Tm2Al3Si2 (C2/m): theory against experiment

Volume
- calculated, DFT-r2SCAN: 18.32 Å³/atom
- lab: 18.33 Å³/atom (diffraction)